Simulation summary

PET-MAD-S 1.6 (machine-learned potential) run on Au2CuBi (Fm-3m) (remark: without LO-TO splitting) finished: highest zone-center phonon = 74 cm-1
MACE-MPA-0 (machine-learned potential) run on LaAg4Al2 (I4/mmm) (remark: without LO-TO splitting) finished: highest zone-center phonon = 316 cm-1
DFT (PBEsol) run on YPd2Mg3 (P6/mmm) (remark: without LO-TO splitting) finished: highest zone-center phonon = 433 cm-1
DFT (PBEsol) run on ZrCoGe (P6_3/mmc) (remark: without LO-TO splitting) finished: highest zone-center phonon = 288 cm-1
DFT (PBEsol) run on GaB2P3 (Imm2) (remark: without LO-TO splitting) finished: highest zone-center phonon = 740 cm-1
r2SCAN meta-GGA run on Pb2TeS (P4/mmm) (remark: without LO-TO splitting) finished: highest zone-center phonon = 86 cm-1
HSE06 hybrid DFT run on PdAuAgSn2 (P3m1) (remark: without LO-TO splitting) finished: highest zone-center phonon = 170 cm-1
PET-OMat-S (machine-learned potential) run on Ba2Pd3Bi3 (Immm) (remark: without LO-TO splitting) finished: highest zone-center phonon = 162 cm-1
SevenNet-0 (machine-learned potential) run on hexagonal palladium monotelluride (remark: without LO-TO splitting) finished: highest zone-center phonon = 101 cm-1
DFT (PBEsol) run on PtSeO4 (Cmcm) (remark: without LO-TO splitting) finished: highest zone-center phonon = 789 cm-1
SevenNet-0 (machine-learned potential) run on Nb2Co3Mo (R-3m) (remark: without LO-TO splitting) finished: highest zone-center phonon = 266 cm-1
PET-OMat-S (machine-learned potential) run on Ir4Au5 (I4/mmm) (remark: without LO-TO splitting) finished: highest zone-center phonon = 161 cm-1
SevenNet-l3i5 (machine-learned potential) run on Co5Ni3Pt2 (Amm2) (remark: without LO-TO splitting) finished: highest zone-center phonon = 286 cm-1
SevenNet-0 (machine-learned potential) run on Ti2Zr2O (P4/mmm) (remark: without LO-TO splitting) finished: highest zone-center phonon = 469 cm-1
SevenNet-0 (machine-learned potential) run on Hf3Nb2C3N2 (I4/mmm) (remark: without LO-TO splitting) finished: highest zone-center phonon = 572 cm-1
DFT (PBEsol) run on Ti2ReIr2CoAl2 (P-4m2) (remark: without LO-TO splitting) finished: highest zone-center phonon = 387 cm-1
HSE06 hybrid DFT run on Ru4Ir5 (I4/mmm) (remark: without LO-TO splitting) finished: highest zone-center phonon = 249 cm-1
PET-OMat-S (machine-learned potential) run on EuPt (Cmcm) (remark: without LO-TO splitting) finished: highest zone-center phonon = 114 cm-1
MACE-MPA-0 (machine-learned potential) run on V6GaN (R-3) (remark: without LO-TO splitting) finished: highest zone-center phonon = 458 cm-1
SevenNet-l3i5 (machine-learned potential) run on Mg4CdZnS6 (P2/m) (remark: without LO-TO splitting) finished: highest zone-center phonon = 318 cm-1
r2SCAN meta-GGA run on Pd4Ag5 (Immm) (remark: without LO-TO splitting) finished: highest zone-center phonon = 177 cm-1
DFT (PBEsol) run on Sr2Au2Bi (Immm) (remark: without LO-TO splitting) finished: highest zone-center phonon = 140 cm-1
r²SCAN+D3(BJ) run on C3S8 (P-1), at 3 GPa (remark: without LO-TO splitting) finished: highest zone-center phonon = 1450 cm-1
DFT (PBEsol) run on La2Zn3Si (Fmmm) (remark: without LO-TO splitting) finished: highest zone-center phonon = 297 cm-1
PET-OMat-S (machine-learned potential) run on FeAg3 (Pm-3m) (remark: not the ground state; without LO-TO splitting) finished: highest zone-center phonon = 175 cm-1
r2SCAN meta-GGA run on Sn3SiO8 (I-42m) (remark: without LO-TO splitting) finished: highest zone-center phonon = 852 cm-1
DFT (PBEsol) run on Mg2SnS4 (I-42m) (remark: without LO-TO splitting) finished: highest zone-center phonon = 350 cm-1 [expt.: Mg2SnS4 (Pnma): highest zone-centre phonon = 400 cm⁻¹ (Raman)]
DFT (PBEsol) run on Ni2Pd2Sn3 (Amm2) (remark: without LO-TO splitting) finished: highest zone-center phonon = 227 cm-1
PET-OMat-S (machine-learned potential) run on YRh2B2C (I4/mmm), at 10 GPa (remark: without LO-TO splitting) finished: highest zone-center phonon = 1323 cm-1
PET-OMat-S (machine-learned potential) run on FeW3 (Fm-3m) (remark: without LO-TO splitting) finished: highest zone-center phonon = 193 cm-1
MACE-MPA-0 (machine-learned potential) run on HfZrMg4 (Immm) (remark: without LO-TO splitting) finished: highest zone-center phonon = 274 cm-1
EAM (force field) run on FeNiCu2 (P4mm) (remark: without LO-TO splitting) finished: highest zone-center phonon = 291 cm-1